DFT results

formula; space group; case; method; result; experimental value
CuAu-ordered Ga2SbAs; P-4m2; Te substituting for As, 1 in 8; PBEsol; "a 4.209 angstrom; unit-cell edge length c 5.927 angstrom; mean dopant-site bond length (CN = 4) 2.748 angstrom; per-atom volume change ΔV/V0 2.608 %"; -
In2Ga2AlN5; Imm2; C at the N position (next to 2 Al and 2 In), x_C = 10%; PBEsol; "a 3.307 angstrom; cell parameter along the b axis 16.50 angstrom; unit-cell edge length c 4.698 angstrom; mean dopant-site bond length (CN = 4) 2.064 angstrom; per-atom volume change ΔV/V0 1.349 %"; -
Co2Al5; P6_3/mmc; Zn at the Al position (next to 10 Al and 3 Co), 1-in-20 replacement; r²SCAN; "a 7.598 angstrom; unit-cell edge length c 7.518 angstrom; mean dopant-site bond length (CN = 13) 2.785 angstrom; per-atom volume change ΔV/V0 -0.208 %"; -
Ca2H2ClBr; P4mm; S substituting for Cl, 1 in 4; PBE+D3(BJ); "a 3.824 angstrom; unit-cell edge length c 7.153 angstrom; mean dopant-site bond length (CN = 8) 2.831 angstrom; per-atom volume change ΔV/V0 -0.422 %"; -
YAl2N3; Cmc2_1; Zn at the Al position, x_Zn = 12.5%; PBEsol; "a 10.16 angstrom; cell parameter along the b axis 5.772 angstrom; unit-cell edge length c 5.109 angstrom; mean dopant-site bond length (CN = 4) 2.015 angstrom; per-atom volume change ΔV/V0 1.031 %"; -
HfZrTiN3; P3m1; F at the N position (next to 3 Ti and 3 Zr), 1-in-12 replacement; PBEsol; "a 3.147 angstrom; unit-cell edge length c 7.688 angstrom; mean dopant-site bond length (CN = 6) 2.364 angstrom; per-atom volume change ΔV/V0 1.328 %"; -
Cs2LiInCl6; Fm-3m; -; PBEsol; a 10.21 angstrom; -
Ru2Ni; P-3m1; Ag at the Ni position, x_Ag = 11.1%; PBEsol; "a 2.637 angstrom; unit-cell edge length c 6.365 angstrom; mean dopant-site bond length (CN = 12) 2.680 angstrom; per-atom volume change ΔV/V0 1.593 %"; -
WMoTe4; P2_1/m; Sb at the Te position (site 4 of 4), x_Sb = 12.5%; PBE+D3(BJ); "a 6.383 angstrom; cell parameter along the b axis 3.465 angstrom; unit-cell edge length c 13.12 angstrom; mean dopant-site bond length (CN = 3) 2.834 angstrom; per-atom volume change ΔV/V0 -1.342 %"; -
In2AsSb; P4mm; Te substituting for As (site 1 of 4), 1 in 8; PBE; "a 5.896 angstrom; unit-cell edge length c 12.78 angstrom; mean distance between the dopant and the closest atom 2.644 angstrom; per-atom volume change ΔV/V0 2.512 %"; -
InSbTe3; R3m; Br at the Te position (next to 3 Sb), x_Br = 8.33%; PBE+D3(BJ); "a 4.273 angstrom; unit-cell edge length c 29.43 angstrom; mean dopant-site bond length (CN = 3) 3.031 angstrom; per-atom volume change ΔV/V0 0.871 %"; -
wurtzite ZnSe; P6_3mc; +2% biaxial strain in the (0001) plane; PBEsol; "a 4.059 angstrom; unit-cell edge length c 6.459 angstrom"; unstrained ZnSe (hexagonal, P63mc): a = 4, c = 6.54 Å
In4PAs2Sb; P3m1; Sn substituting for P, 1 in 4; r²SCAN; "a 4.366 angstrom; unit-cell edge length c 14.51 angstrom; mean dopant-site bond length (CN = 4) 2.746 angstrom; per-atom volume change ΔV/V0 1.725 %"; -
orthorhombic NiGe; Pnma; -; PBE; "a 5.400 angstrom; cell parameter along the b axis 3.481 angstrom; unit-cell edge length c 5.846 angstrom; mass density 7.938 g/cc; mean nearest-neighbor separation 2.355 angstrom; shortest interatomic distance d_min 2.355 angstrom"; a = 5.381, b = 3.428, c = 5.811 Å (on the paper's own axes)
AlB2-type CrB2; P6/mmm; -; PBEsol; "a 2.952 angstrom; unit-cell edge length c 2.949 angstrom; mass density 5.492 g/cc; mean nearest-neighbor separation 1.887 angstrom; average bond length from Cr to its 12 closest atoms 2.254 angstrom"; a = 2.97, c = 3.07 Å (hexagonal), density = 5.22 g/cm³ (pycnometry)
InGaN2; Pmc2_1; -; PBE; "a 3.376 angstrom; cell parameter along the b axis 5.904 angstrom; unit-cell edge length c 5.506 angstrom; mass density 6.431 g/cc; mean nearest-neighbor separation 2.021 angstrom; shortest interatomic distance d_min 1.963 angstrom"; -